First-principles data

[PET-OMat-S (machine-learned potential)] In3PSb2 (P-3m1, No. 164), neutral In self-interstitial, 24 atoms per supercell, pure elements as reference: E_form = 1.00 eV
[r2SCAN+D3(BJ)] Hf4ZrSe6Te4 (P3m1, No. 156), neutral interstitial O, 45 atoms per supercell, pure elements as reference (remark: doubtful): E_form = -2.24 eV
[r2SCAN+D3(BJ)] hafnium(IV) selenide (HfSe2) (R-3m, No. 166), two-dimensional (2D) nanosheet, layer count 1: ionisation energy = 5.90 eV
[BEEF-vdW] Fe3Co5Ni2 (Cm, No. 8), Mn on the Fe site (site 1 of 3), 1-in-9 replacement: density of states within about 0.4 eV of the Fermi energy = 1.204 states/eV per atom, degree of spin polarisation around E_F = -36.60 %, net magnetic moment of the simulation cell (spin only) = 49.14 Bohr magnetons, max. atomic spin moment m_s = 2.460 Bohr magnetons
[GGA-PBEsol] In3Ga2PSb4 (R3m, No. 160): formation energy per atom = -0.04 eV per atom
[WC] KRb2Tl3I6 (C2/m, No. 12) (remark: doubtful: it includes the strain energy of another functional's geometry): formation energy per atom = -1.16 eV per atom
[SCAN+rVV10] Y2PtAg (P4/mmm, No. 123) (remark: doubtful): density of states within about 0.2 eV of the Fermi energy = 0.591 states/eV per atom
[MEAM (force field)] Mn3Fe4 (I4/mmm, No. 139): lowest zone-center optical phonon frequency (negative if imaginary) = 113.2 cm^-1
[r2SCAN+D3(BJ)] RbK3Au2P2 (Pm), Ba substituting for K (site 2 of 3), 1 in 12 (remark: doubtful): substitution energy E_sub = -0.08 eV
[r2SCAN+D3(BJ)] niobium(IV) selenide (NbSe2) (P63/mmc, No. 194), S on the Se site (site 2 of 2), 1-in-32 replacement (remark: doubtful: the cells may differ in a second way, such as a distortion that only some of them made, so their differences needn't come from the stated change): substitution energy E_sub = -0.63 eV
[WC] Bi3Sb3Te8 (C2/m): density of states within about 0.4 eV of the Fermi energy = 0.386 states/eV per atom
[r²SCAN] MnRuFeAl (R3m, No. 160), neutral Ru antisite on the Mn site, supercell size: 32 atoms: density of states within about 0.4 eV of the Fermi energy = 0.764 states/eV per atom, degree of spin polarisation around E_F = -19.91 %, net magnetic moment of the simulation cell (spin only) = 15.07 Bohr magnetons, max. atomic spin moment m_s = 3.557 Bohr magnetons
[MGGAC] La2Ir (P-3m1), (10-10) surface, 10.9 Å film: electron work function = 2.54 eV
[r2SCAN+SOC] BaMg6Ag2 (P4/mmm, No. 123), neutral Mg antisite on the Ag site, 36 atoms per supercell, pure elements as reference (remark: doubtful: it includes the strain energy of another functional's geometry): E_form = 0.54 eV
[r²SCAN] Nb6CuAsP (P-6) (remark: doubtful: the cell and its end members may not have kept one structure): mixing energy relative to Nb6CuP2 and Nb6CuAs2 in the P-62m structure = -24.45 meV/atom
[r²SCAN] In4Al3P5Sb2 (Cm), neutral In vacancy (site 3 of 4), 42-atom cell: average outward relaxation of the first-neighbor shell around the defect = -0.352 Å, largest displacement magnitude among host-lattice atoms = 0.592 Å
[LDA] Zn2SnSiN4 (I-4, No. 82), Bi on the Sn site, 1-in-5 replacement (remark: doubtful: it includes the strain energy of another functional's geometry): substitution energy E_sub = 3.22 eV
[PET-OMat-S+D3(BJ) (machine-learned potential)] orthorhombic ZnSnN2 (Pna21): formation energy per atom = -0.11 eV per atom
[HSE12] MgCd2SSe2(100) surface (Imm2, No. 44), 12.6-Å-thick slab: calculated minimum vertical band gap = 3.023 eV
[GGA-PBEsol] SrIrCuZn(11-20) surface (R3m, No. 160), 4.3-Å-thick slab: density of states within about 0.2 eV of the Fermi energy = 0.530 states/eV per atom
[GGA-PBEsol] Sn6CuAg5 (R-3, No. 148): calculated band-gap energy = 0.00 eV
[r²SCAN] Ga5N3P2 (R3m), neutral Ga vacancy (site 2 of 5), 30-atom cell: density of states within about 0.4 eV of the Fermi energy = 0.259 states/eV per atom
[HSE03] Zr2In(100) surface (C2/m, No. 12), 11.5-Å-thick slab: electron work function = 4.44 eV
[r2SCAN+rVV10] Ni3Si4 (C2/m, No. 12): calculated band-gap energy = 0.00 eV
[r²SCAN] Rh6Al2B(111) surface (Fm-3m, No. 225), 4.5-Å-thick slab: surface energy = 2.16 J/m2
[HSE06] MnPd2Pt2Zn3 (Pmmm): density of states within about 0.4 eV of the Fermi energy = 0.179 states/eV per atom, degree of spin polarisation around E_F = -5.71 %, shear modulus (VRH average) = 65.61 GPa, Young's modulus (Voigt–Reuss–Hill average) = 173.0 GPa, max. atomic spin moment m_s = 4.438 Bohr magnetons, mixing energy relative to MnPd4Zn3 and MnPt4Zn3 in the Pmmm structure = -1.515 meV/atom
[LDA] Ga2BP3 (P3m1, No. 156), neutral B monovacancy (site 1 of 2), 48 atoms per supercell, pure elements as reference (remark: doubtful: it includes the strain energy of another functional's geometry): E_form = 1.41 eV
[r²SCAN] BiSb3O2S4 (Cm): formation energy per atom = -0.68 eV per atom
[GGA-PBEsol] Hf3Zr2C2N3(110) surface (I4mm, No. 107), 9.1-Å-thick slab: surface energy = 1.70 J/m2
[HSE06] Cd2ZnSe3 (P31m, No. 157), S on the Se site (next to 3 Cd and 1 Zn), 1-in-18 replacement: calculated largest eigenvalue gap in the neighborhood of the Fermi level = 1.759 eV, calculated energy separation between the highest filled and lowest empty states = 1.759 eV [experimental value: undoped Cd2ZnSe3 (alloy, P63mc): band gap = 1.99 eV (295 K, photoluminescence)]
[rVV10] BiNO4 (Aem2, No. 39), neutral O monovacancy (site 1 of 3), 48 atoms per supercell, pure elements as reference: E_form = 3.72 eV
[r2SCAN-L] Co2GaGe (Fm-3m, No. 225) (remark: doubtful: it includes the strain energy of another functional's geometry): formation energy per atom = -0.09 eV per atom